DFT-LDA run on TaScO4 [Cmc21], +2.4% uniaxial strain along [100] finished: calculated band gap = 3.6 eV
HSE06@PBE run on TaIrS4 [Pmn21], +1.6% biaxial strain in the (001) plane, other dimensions held finished: calculated band gap = 1.1 eV
PBE+D3(BJ) run on ZnPb3O4 [I4mm] finished: electron effective mass = 0.48 m_e
rVV10 run on cubic perovskite HfCaO3, at 6 GPa finished: electron effective mass = 0.51 m_e
DFT (PBEsol) run on GaBPSb [Pmm2] (remark: without LO-TO splitting) finished: highest zone-center phonon = 706 cm-1
DFT (PBEsol) run on Hf3ZrN4 [C2/m], +1% uniaxial strain along [001] finished: volume = 11 Å³/atom
RPBE run on Cu2O [Pn-3m] finished: calculated smallest direct gap = 0.475 eV [experiment: band gap 2.1 eV (cuprite)]
PET-OMat-S (machine-learned potential) run on Ti2PtCu [P4/mmm] finished: volume = 15 Å³/atom
SevenNet-0 (machine-learned potential) run on GeHf2N4 [R3m] finished: bulk modulus = 196 GPa
PBE0@PBE run on RuLaSr2O6 [R-3], -3% biaxial strain in the (11-20) plane finished: magnetic moment = 0.3 μB/atom
HSE06 hybrid DFT run on GeSSe, sheet finished: calculated smallest direct gap = 1.014 eV
PET-OMAD-S (machine-learned potential) run on tetragonal Ta5Si3, -3% biaxial strain in the (110) plane finished: volume = 15 Å³/atom [experiment: unstrained Ta5Si3 (I4/mcm): volume 15.76 Å³/atom (diffraction)]
DFT-LDA run on AlSnCu [Fmmm] finished: lowest optical phonon at the zone centre (negative if imaginary) = 81.63 cm⁻¹
DFT (PBEsol) run on InScN2 [R-3m] finished: elastic constant C13 = 102.2 GPa, elastic constant C33 = 358.8 GPa, elastic constant C44 = 85.83 GPa, Poisson's ratio (Hill average) = 0.263, longitudinal speed of sound in a polycrystal = 7.228 km/s, transverse speed of sound in a polycrystal = 4.098 km/s
HSE06@PBE run on ZnMgO2 [R-3m] finished: calculated band gap = 4.5 eV [experiment: ZnMgO2 (alloy, P63mc): band gap 4.5 eV (film)]
MACE-MPA-0 (machine-learned potential) run on W2STe3 [P3m1] (remark: doubtful: it includes the strain energy of another functional's geometry) finished: formation energy = -0.2 eV/atom
GFN1-xTB (tight binding) run on GeSi5 [P3m1], +1.5% biaxial strain in the (0001) plane finished: energy relative to the unstrained cell = 5.265 meV/atom, mean in-plane stress, positive in tension = 2.450 GPa
DFT (PBE) run on CdMgSTe [R3m], +0.5% biaxial strain in the (11-20) plane finished: energy relative to the unstrained cell = 0.253 meV/atom, mean in-plane stress, positive in tension = 0.358 GPa
BLYP+D3 run on Ga4Sb3As [Cm], +1% biaxial strain in the (001) plane finished: volume = 30 Å³/atom
DFT-LDA run on TaWCo6 [P-6m2], +1.5% biaxial strain in the (0001) plane finished: volume = 11 Å³/atom
DFT (PBE) run on Zr4HfN5 [R-3m], -1.5% uniaxial strain along [0001] finished: density of states within about 0.2 eV of the Fermi level = 0.355 states/eV per atom, uniaxial stress, positive in tension = -4.385 GPa
DFT (PBE) run on Mg3MnTe4 [P-4m2], +1.5% biaxial strain in the (001) plane finished: magnetic moment = 0.0 μB/atom
r2SCAN meta-GGA run on Mn3TeO6 [R-3] (remark: not the ground state) finished: volume = 12 Å³/atom [experiment: volume 12.11 Å³/atom (293 K, diffraction)]
optB88-vdW run on InYBa2Te5 [Cmc21] (remark: doubtful: it includes the strain energy of another functional's geometry) finished: formation energy = -1.4 eV/atom